Computed values

formula; space group; case; functional; result; measured
cubic CaSiO3 perovskite; Pm-3m; -1.5% biaxial strain in the (001) plane; AM05; average volume per atom 9.0 A^3/atom; unstrained CaSiO3 (P-1): volume = 12.56 Å³/atom (diffraction)
Au8Pb2Sb (gold lead antimonide); No. 12; -; GGA-PBEsol; density of electronic states g(E) within roughly 0.4 eV on either side of the Fermi level 0.340 states/eV per atom; -